Calculated properties

| Compound | Symmetry | System | Theory | Remark | Result | experiment |
|---|---|---|---|---|---|---|
| pyrite-type N₂Pt | - | Cr_Pt, on 1 of 8 sublattice sites | r2SCAN | - | substitution energy E_sub -1.26 eV | - |
| orthorhombic LaFeO3 | Pnma | Zr substituting for La, 1 in 8 | r2SCAN | - | lattice parameter along the a axis 5.630 Å; cell length b 7.852 Å; unit cell dimension c 5.511 Å; ⟨d_NN⟩ (dopant site, 12-fold coordination) 2.618 Å; change in cell volume per atom -0.914 % | - |
| Rb4AuBr3 | Cmmm | neutral Br vacancy (site 1 of 2), 32-atom cell | PBEsol | - | total spin moment per cell 1 Bohr magnetons; max. atomic spin moment m_s 0.024 Bohr magnetons | - |
| Ir₂PdY₃ | Cmmm | neutral V_Ir, 24 atoms per supercell, pure elements as reference | r2SCAN | - | E_f 1.36 eV | - |
| CuY₃ | P4/mmm | Au_Cu, 25% Au doping | LDA | - | density of states within about 0.4 eV of the Fermi energy 1.382 states/eV per atom | - |
| LiSrP | Pnma | - | PBEsol | - | mass per unit volume 3.305 g/cm³; mean nearest-neighbor separation 2.748 Å; lattice parameter along the a axis 7.378 Å; cell length b 4.367 Å; unit cell dimension c 7.829 Å; average distance between P and its 9 nearest neighbours 2.927 Å | - |
| InNb₆Ta | Pm3̄ | neutral Nb_Ta, 32-atom simulation cell | r2SCAN | - | density of states within about 0.4 eV of the Fermi energy 0.936 states/eV per atom | - |
| Fe₄Mn | Fmmm | - | r2SCAN | doubtful | formation energy 0.09 eV per atom | - |
| Ga₂Os(001) surface | Fddd | 4.3 Å thick layer | PBEsol | - | surface energy γ 1.95 J m⁻² | - |
| TlInCl6 | C2 | - | vdW-DF-C09 | - | B_0 18 GPa | - |
| Ga₅Ni | I4/mcm | Au_Ni, on 1 of 4 sublattice sites | r2SCAN+rVV10 | doubtful | substitution energy E_sub 0.92 eV | - |
| In₂Mg₇(101̄1) surface | P3̄1m | 8.1 Å thick layer | r2SCAN | - | surface energy γ 0.68 J m⁻² | - |
| Al₂CTi₆ | - | (111) slab, ~14 Å thick, indexed on the ordered crystal's axes, outermost Al replaced by Cd | r2SCAN | - | density of states within about 0.2 eV of the Fermi energy 0.826 states/eV per atom; spin polarization ratio near the Fermi energy -11.78 %; max. atomic spin moment m_s 0.478 Bohr magnetons | - |
| C₂N₂NiS₂ | C2/m | neutral V_N, 42-atom simulation cell | HSE06 | - | theoretical max. energy gap near E_F 1.382 eV; theoretical HOMO-LUMO gap 0.693 eV; total spin moment per cell 11 Bohr magnetons; max. atomic spin moment m_s 1.604 Bohr magnetons | undoped C2N2NiS2 (C2/m): band gap = 2.5 eV (powder, diffuse reflectance) |
| Co₃Pt₄W₂ | C2/m | - | HSEsol | - | density of states within about 0.2 eV of the Fermi energy 0.284 states/eV per atom; spin polarization ratio near the Fermi energy -36.32 %; max. atomic spin moment m_s 1.860 Bohr magnetons | - |
| RbS₄TlY₂ | P6̄m2 | - | MACE-MPA-0 (machine-learned potential) | - | Voigt–Reuss–Hill shear modulus 23.25 GPa; E_VRH 58.70 GPa; C11 76.94 GPa; C12 24.94 GPa; C13 22.94 GPa; C33 75.02 GPa | - |